Formula	Symmetry	Case	lab value	Method	Remark	Result
ordered Sn₁.₅Ge₀.₅C	Imm2, no. 44	-	-	DFT-PBE	-	lowest zone-centre optic mode frequency (negative when imaginary) 41.52 1/cm
MoSSe	-	atomically thin sheet, +3% biaxial strain in its plane	-	SCAN	-	EA 4.6 eV
magnesium niobate	P4₂/mnm, no. 136	-	MgNb2O6 (Pbcn): volume 11.31 Å³/atom (diffraction)	DFT-PBEsol	-	atomic volume 11 Å³/atom
ordered InGa₀.₅Al₀.₅S₃	R3, no. 146	R3 order with 62% unlike pairs	-	PET-OMAD-S (machine-learned potential)	-	atomic volume 20 Å³/atom
PbZnS₂	P-6m2, no. 187	-	-	DFT-PBEsol	-	D(E) averaged from about 0.2 eV below to about 0.2 eV above EF 0.127 states/eV per atom
ordered MoS₀.₇₅Se₁.₂₅	Pm, no. 6	-0.5% uniaxial strain along [100]	-	PBE+D3(BJ)	-	harmonic mean of the directional hole effective masses 0.882 m_0; E_strain 0.313 meV atom⁻¹; uniaxial stress (tension positive) -0.952 GPa
LiCrNBr	P-6m2, no. 187	at 4 GPa	-	PBE+D3(BJ)	-	unit-cell parameter a 2.962 Å; unit-cell edge length c 12.14 Å; mass per unit volume 5.506 g/cm³; mean distance to the closest neighbouring atom 2.168 Å; average distance from the Cr site to its 6 nearest neighbors 2.277 Å
TaRuAlCo	Pmmm, no. 47	on the lattice of TaRuIrCo	-	DFT (LDA)	-	magnetization M 0.0 μB per atom
cobalt chromate	Pnma, no. 62	+1.5% shear strain between [001] and [100]	-	DFT-PBEsol	-	largest atomic spin magnetic moment 0.605 μB; E_strain 0.391 meV atom⁻¹; shear stress τ 0.859 GPa
ordered Si₀.₅Ge₀.₅	Cm, no. 8	-2.4% uniaxial strain along [010]	-	Tersoff (force field)	-	atomic volume 21 Å³/atom
marcasite-type ruthenium diarsenide	Pnnm, no. 58	-	-	AM05	-	me* 0.73 m_0
NbTlAlAs₂	P-4m2, no. 115	-	-	PET-OMat-S (machine-learned potential)	-	atomic volume 26 Å³/atom
SnSi₅C₆	P3m1, no. 156	-	-	DFT-PBEsol	-	elastic modulus C13 61.42 GPa; elastic modulus C33 498.7 GPa; elastic modulus C44 131.4 GPa
TaNb₅N₆	P-6m2, no. 187	-	-	LAK	-	D(E) averaged from about 0.4 eV below to about 0.4 eV above EF 0.086 states/eV per atom
MgYGaSnN₄	Pm, no. 6	-	-	DFT-PBEsol	-	lowest zone-centre optic mode frequency (negative when imaginary) 96.60 1/cm
Pt₂PdNiSi₄	Pm, no. 6	at 12 GPa	-	DFT (LDA)	-	D(E) averaged from about 0.2 eV below to about 0.2 eV above EF 0.258 states/eV per atom
W2S3Se	P-3m1	P-3m1 order with 5% unlike pairs	-	LDA (VWN)	doubtful: it includes the strain energy of another functional's geometry	energy difference ΔE with respect to the P3m1 ordered configuration 1.123 meV atom⁻¹
B₃PAsSb	P3m1, no. 156	-	-	DFT-PBE	-	E_f 0.1 eV per atom
TiV₂WN₄	Pmm2, no. 25	+0.8% biaxial strain in the (001) plane	-	DFT-PBE	-	atomic volume 9 Å³/atom
Y₂InN₃	P-3m1, no. 164	at 10 GPa	-	HSE06@PBE	-	theoretical minimum direct energy gap 3.121 eV
LiNiAl₂	Fm-3m, no. 225	-	-	SCAN	-	theoretical band-gap energy 0.0 eV
WMoN2	P-3m1	-0.5% uniaxial strain along [0001]	-	DFT-PBEsol	-	strain averaged over the two transverse directions 0.146 %
RbBr2Cl	P4/mmm	-	-	DFT-PBEsol	-	atomic volume 42 Å³/atom
GeBi₄Te₇	P-3m1, no. 164	at 2 GPa	-	rVV10	-	lowest zone-centre optic mode frequency (negative when imaginary) 19.77 1/cm
Sn2GeSiO8	Pm	+0.5% biaxial strain in the (001) plane	-	DFT-PBEsol	-	theoretical minimum direct energy gap 1.077 eV
InSeBr	Pnma	-	-	DFT (LDA)	doubtful: it includes the strain energy of another functional's geometry	E_f -0.7 eV per atom
CaF2-type nickel disilicide	-	-1.5% biaxial strain in the (001) plane	unstrained NiSi2 (Fm-3m): volume 13.17 Å³/atom (diffraction)	PET-MAD-S 1.6 (machine-learned potential)	-	atomic volume 13 Å³/atom
Au₃Cu₅Sn₈	P-3m1, no. 164	-	-	DFT-PBEsol	-	E_f -0.1 eV per atom
SmFe4Ga8	I4/mmm	-	-	DFT-PBE	-	E_f -0.3 eV per atom
ordered GeS₀.₂₅Se₀.₇₅	Pm, no. 6	+1% uniaxial strain along [100]	GeS0.25Se0.75 (alloy, Pnma): band gap 1.27 eV (nanostructure, diffuse reflectance)	PBEsol0	-	theoretical band-gap energy 2.1 eV
V3Ni5B2	P4/mbm	-	-	DFT-PBE	-	unit-cell parameter a 8.155 Å; unit-cell edge length c 3.167 Å
zinc silicon nitride	R3m, no. 160	at 3 GPa	-	HSE06@PBE	-	theoretical minimum direct energy gap 2.274 eV